ordered Sn0.2Si0.3Ge0.5 [R3m] was studied in r2SCAN meta-GGA (remark: without LO-TO splitting), where its ω_max(Γ) equals 394 1/cm.
Within r2SCAN meta-GGA, Ba2GaO3Br [P4/nmm] (with the lattice vectors of Ba2InO3Br) (remark: without LO-TO splitting) is found to have an ω_max(Γ) of 645 1/cm.
GeS2 [Fdd2] (-0.8% uniaxial strain along [010]) was studied in PET-OMAD-S (machine-learned potential) (remark: without LO-TO splitting), where its ω_max(Γ) equals 423 1/cm.
Within revTPSS, AgAlSe2 [P3m1] is found to have a volume of 21.2 A^3/atom. Measurements on AgAlSe2 (I-42d) find a volume of 23.83 Å³/atom (diffraction).
CoZn3 [I4/mmm] (with the lattice vectors of CoPt3) was studied in WC, where its mean density of states in a window of roughly ±0.2 eV centred on E_F equals 0.775 states/eV per atom, its mean Fermi speed equals 3.213 10⁵ m/s, its spin polarization near the Fermi level equals -48.59 % and its maximum local spin moment equals 0.947 Bohr magnetons.
LaSc3N4 [P-43m] was studied in r2SCAN+rVV10, where its volume equals 16.1 A^3/atom.
Within DFT (PBEsol), CaBiAsO6 [P312] (under biaxial strain of -1% in the (11-20) plane) is found to have a calculated minimum vertical band gap of 1.937 eV.
Within PET-OMAD-S (machine-learned potential), Au2AgIn2Sn [P-4m2] (under biaxial strain of -1.5% in the (001) plane) is found to have a minimum optical phonon frequency ω_min at the Γ point (imaginary modes negative) of 36.36 1/cm.
AgCd2AlTe4 [I-42m] (external pressure of 1.5 GPa) was studied in PET-MAD-S 1.6+D3(BJ) (machine-learned potential), where its volume equals 31.2 A^3/atom.
Within MACE-MPA-0+D3(BJ) (machine-learned potential), Cd3ZnHgSe3Te2 [Cm] is found to have a ΔE_f of -0.43 eV/atom.
CsAgF2 [R-3m] was studied in DFT (PBEsol) (remark: without LO-TO splitting), where its ω_max(Γ) equals 484 1/cm.
Within DFT (PBEsol), SrAuCuSi2 [F222] is found to have a volume of 18.1 A^3/atom.
Within AM05, CdHgZn2Te2Se2 [P2] is found to have a volume of 28.4 A^3/atom.
NaZr2SbTe2 [R-3m] was studied in MACE-MPA-0 (machine-learned potential), where its elastic tensor component C44 equals 23.33 GPa, its VRH Poisson's ratio equals 0.303, its longitudinal sound velocity v_l (polycrystalline) equals 3.364 km/s, its aggregate shear-wave velocity V_S equals 1.787 km/s and its Θ_D (elastic) equals 196.8 K.
Within DFT-LDA, La4Zr [R-3m] (at 2 GPa) is found to have a mean density of states in a window of roughly ±0.2 eV centred on E_F of 1.555 states/eV per atom.
Ti2TaGe [Fm-3m] was studied in rev-vdW-DF2, where its mean density of states in a window of roughly ±0.2 eV centred on E_F equals 0.721 states/eV per atom and its mean Fermi speed equals 3.456 10⁵ m/s.